chalcopyrite cadmium tin phosphide (space group I-42d) (structure from r2SCAN with the rVV10 vdW correction) was studied in HISS, where its computed least direct gap equals 1.58 eV. As measured, it has a band gap of 1.17 eV. Within r2SCAN+rVV10, corrected for spin-orbit coupling, Sb2O5 (space group C2/c) is found to have a computed least direct gap of 1.46 eV. Sr2PbO4-type cadmium stannate (geometry: r2SCAN) was studied in G0W0@r2SCAN, plus r2SCAN's shift by spin-orbit coupling, where its computed least direct gap equals 2.20 eV. Pb2(VO)3(SeO3)5 (space group Pnma) was studied in r2SCAN+D3, where its computed least direct gap equals 1.80 eV. chalcopyrite silver gallium selenide was studied in HSEsol, where its computed least direct gap equals 1.35 eV. Experimentally, it has a band gap of 1.7 eV (optical absorption edge). Within HSE06 with spin-orbit coupling, cubic GeLi$_{2}$Zn (space group F-43m) (geometry: r2SCAN) is found to have a computed least direct gap of 1.24 eV. Within G0W0@HSE06, Re4Si7 (space group Cm) (on the HSE06 structure) is found to have a computed least direct gap of 0.44 eV. When ReSi1.75 (alloy, triclinic, P1) is measured, the smallest direct gap is 0.36 eV (298 K, optical measurements). monoclinic AsKSe$_{2}$ (space group Cc) (structure from r2SCAN with the rVV10 vdW correction) was studied in QSGW with the vertex, where its computed least direct gap equals 3.12 eV. Within r2SCAN+D3, rhombohedral tetracesium lead hexabromide is found to have a computed least direct gap of 4.27 eV. When Cs4PbBr6 (R-3c) is measured, the optical gap is 3.6 eV (powder, 295 K, diffuse reflectance). Within G0W0@PBE, monoclinic BiCdClO$_{2}$ (space group P2$_{1}$/m) (structure from r2SCAN with the rVV10 vdW correction) is found to have a computed least direct gap of 4.44 eV. BaGa4Se7 (space group Pc) (on the r2SCAN+rVV10 structure) was studied in G0W0@r2SCAN, plus r2SCAN's shift by spin-orbit coupling, where its computed least direct gap equals 3.00 eV. When it is measured, the band gap is 2.64 eV. alpha-beryllium oxide (geometry: r2SCAN) was studied in LC-ωPBE, where its computed least direct gap equals 15.32 eV. When it is measured, the band gap is 10.59 eV (ground-state structure, not zinc-blende; at Γ). CsSmCdSe3 (space group Cmcm) (on the r2SCAN+rVV10 structure) was studied in r2SCAN0 (remark: 4f levels left out), where its computed least direct gap equals 4.01 eV. In the lab, CsSmCdSe3 (Cmcm) shows a band gap of 2.45 eV (single crystal, (001) face). Within B3LYP, monoclinic cadmium metasilicate is found to have a computed least direct gap of 4.64 eV. Measurements on it find a band gap of 5.1 eV (powder, 10 K, synchrotron UV-VUV luminescence excitation edge). Within G0W0@r2SCAN, CoBr2 (space group P-3m1) (on the r2SCAN+U+rVV10 structure) is found to have a computed least direct gap of 2.97 eV. Measurements on CoBr2 (P-3m1) find a band gap of 3.0 eV (film, 1 layer, scanning tunnelling spectroscopy). Within DD-r2SCANH, bixbyite scandium oxide (geometry: r2SCAN) is found to have a computed least direct gap of 6.69 eV. Experimentally, it has a band gap of 6.0 eV (cubic).